First-principles data

r2SCAN, Reuss's bound at 300 K gives KAlTe2 [I4/mcm] a Reuss bulk modulus at 300 K by r2SCAN of 18.1 GPa.

r2SCAN+rVV10 predicts that K₃SnTe₃ [#14] has a formation energy of -0.99 eV/atom.

derived from first-order quasi-harmonic phonons in HSE06 (with r2SCAN's k-mesh correction) gives CaCl₂ (calcium chloride) [#60] a mismatch between 17 × 10⁻⁶/K and the mean linear thermal expansion at 300 K by HSE06 of 2.83 10⁻⁶/K.

r²SCAN gives SrZn₂O₃ [#31] a density of 5.35 g/cm³, an energy above competing phases of 77 meV/atom and a cohesive energy of 4.23 eV/atom.

HSEsol gives BiScO₄ [#13] a formation energy of -2.06 eV/atom.

r²SCAN gives Ge (germanium) a theoretical least direct gap of 0.37 eV.

Ziman's formula (on r2SCAN's electron-phonon coupling, with PBEsol's spin-orbit correction) gives PbLa4Se3 [I4/mmm] a rise of the phonon-limited resistivity with temperature at 300 K in r2SCAN, with any correction for spin-orbit coupling of 0.347 % per K.

r2SCAN+rVV10 predicts that Sr₃Ga₃Al [#12] has a net magnetic moment of 0.00 μB/atom.

G0W0 from r2SCAN predicts that MgZn3Te4 [I-42m] (start: r²SCAN) has a least direct gap by G0W0 from r2SCAN of 2.88 eV and an excess of the least direct gap over the band gap by G0W0 from r2SCAN of 0.00 eV. Experiment gives MgZn3Te4 (alloy, F-43m) a band gap of 2.4 eV (UV-vis-NIR transmittance).

r²SCAN gives PdZnIn [#63] a resistivity at 300 K of a square wire 8 nm wide in r2SCAN of 20.9 μΩ cm.

r²SCAN predicts that behierite (tantalum borate) has a lattice thermal conductivity along a at 300 K by the Boltzmann equation in r2SCAN of 43.14 W/(m K), a lattice thermal conductivity along b at 300 K by the Boltzmann equation in r2SCAN of 43.14 W/(m K), a lattice thermal conductivity along c at 300 K by the Boltzmann equation in r2SCAN of 51.99 W/(m K), a free path beyond which half of the heat is carried at 300 K by the Boltzmann equation in r2SCAN of 187.3 nm, a mean lattice thermal conductivity with one isotope of each element at 300 K by the Boltzmann equation in r2SCAN of 46.25 W/(m K) and a share of the heat-carrying phonons' scattering that is by four-phonon collisions at 300 K by the Boltzmann equation in r2SCAN of 2.0 %.

r²SCAN gives alpha-calcium nitride a density of 2.66 g/cm³, an energy above competing phases of -63 meV/atom and a cohesive energy of 4.12 eV/atom. In the lab, it shows a density of 2.67 g/cm³ (cubic, 298 K).

r²SCAN gives CaTa2Ru3 [P4/mmm] a net magnetic moment of 0.00 μB/atom.

r²SCAN gives a (101̄3) slab of TiIr₃Al₂ [#164] a work function of 4.84 eV.

r²SCAN gives AgZn₂AlTe₄ [#121] a density of 5.44 g/cm³, an energy above competing phases of 5 meV/atom and a cohesive energy of 2.81 eV/atom.

r²SCAN predicts that Cu2GeTe2Se [Cmc21] (remark: without scattering by electrons) has a lattice thermal conductivity along a at 300 K by the Boltzmann equation in r2SCAN of 5.36 W/(m K), a lattice thermal conductivity along b at 300 K by the Boltzmann equation in r2SCAN of 4.69 W/(m K), a lattice thermal conductivity along c at 300 K by the Boltzmann equation in r2SCAN of 4.46 W/(m K), a mean lattice thermal conductivity with one isotope of each element at 300 K by the Boltzmann equation in r2SCAN of 4.91 W/(m K) and a lattice thermal conductivity in its best direction at 300 K by the Boltzmann equation in r2SCAN of 5.36 W/(m K).

r2SCAN+rVV10 gives Sr₂SiS₄ [#4] a volume of 24.1 Å³/atom.

r2SCAN+rVV10 predicts that SnP₂S₆ [#146] has a lattice thermal conductivity along a at 300 K by the Boltzmann equation in r2SCAN of 7.57 W/(m K), a lattice thermal conductivity along b at 300 K by the Boltzmann equation in r2SCAN of 7.57 W/(m K), a lattice thermal conductivity along c at 300 K by the Boltzmann equation in r2SCAN of 1.52 W/(m K), a free path beyond which half of the heat is carried at 300 K by the Boltzmann equation in r2SCAN of 75.4 nm, a mean lattice thermal conductivity with one isotope of each element at 300 K by the Boltzmann equation in r2SCAN of 5.62 W/(m K) and a share of the heat-carrying phonons' scattering that is by four-phonon collisions at 300 K by the Boltzmann equation in r2SCAN of 6.6 %.

r²SCAN predicts that Y₄Co₄Ga [#12] (remark: the magnetic order is undecided) has a largest atomic moment of 1.39 μB, a magnetisation of 0.22 T, a size of the spin polarisation at Fermi level of 3 % and a lead of parallel spins over the best other order of 0.0 meV per magnetic atom.

r²SCAN predicts that 211 MAX phase Nb₂AlC has a ratio of the second-greatest to the greatest of the three principal plasma energies of 1, a share of sunlight that a flat surface absorbs of 48 %, a transmittance of daylight through a film 10 nm thick of 31 %, a plasmonic quality −ε1/ε2 at 633 nm of 0.00, a reflectance at 633 nm of 49 % and a contrast of the reflectance between polarisations at 633 nm of 3 points.

HSE06 with spin-orbit coupling where it matters, over all directions predicts that chalcopyrite magnesium silicon arsenide has a mean electron effective mass of 0.35 m_e.

PBE0 gives Sr2Al6O11 [Pnnm] an electronic permittivity of 2.82, a lowest optical vibration at Γ of 50 cm⁻¹ and a highest vibration at Γ, with the longitudinal shift of 968 cm⁻¹.

r2SCAN, from the Fermi surface gives MoRu2 [Cmcm] a mean plasma frequency of 5.64 eV.

r2SCAN with the coupling to phonons gives TmAl₂Ge₂ [#164] a Sommerfeld coefficient γ in r2SCAN, with any correction for spin-orbit coupling of 4.09 mJ/(mol K²).

a photodiode's simulation (drift-diffusion, with HSE06's gap and carriers and r2SCAN+rVV10's spectrum) predicts that wurtzite BP [P63mc] (remark: for evenly absorbed light, since the calculation absorbs none) has a photodiode bandwidth of 165.72 GHz and a saturation current density of 73785.9 A/cm².

r²SCAN gives Ni3PdSi4 [P21/m] a phonon-limited resistivity at 300 K along the best direction of 12.20 μΩ cm.

HSE gives fluorcaphite (SrCa₄(PO₄)₃F) a theoretical band gap of 7.48 eV.

Boltzmann equation in PET-MAD, on a structure that the potential relaxed and DFT didn't predicts that CdSnF₆ [#148] (temperature: 300) has a share of the lattice thermal conductivity that is tunnelling between modes at 300 K by the Boltzmann equation in a learned potential of 12.67 %, a share of the heat-carrying phonons' scattering that is by four-phonon collisions at 300 K by the Boltzmann equation in a learned potential of 20.9 %, a free path beyond which half of the heat is carried at 300 K by the Boltzmann equation in a learned potential of 11.1 nm, a lattice thermal conductivity along a at 300 K by the Boltzmann equation in a learned potential of 2.12 W/(m K), a lattice thermal conductivity along b at 300 K by the Boltzmann equation in a learned potential of 2.12 W/(m K) and a lattice thermal conductivity along c at 300 K by the Boltzmann equation in a learned potential of 2.98 W/(m K).

r2SCAN+rVV10 predicts that a (111) slab of Nb₈Ru [#69] has a surface energy of 2.92 J/m2.

r2SCAN with the coupling to phonons gives Ba₇Pd₅ [#12] a Sommerfeld coefficient γ in r2SCAN, with any correction for spin-orbit coupling of 16.98 mJ/(mol K²).

r²SCAN predicts that Nb₃Mo [#225] has a shear modulus of 28 GPa and a Young's modulus of 81 GPa.

r2SCAN, Reuss's bound at 300 K predicts that Y₃Cu₅ [#63] has a Reuss bulk modulus at 300 K by r2SCAN of 67.5 GPa.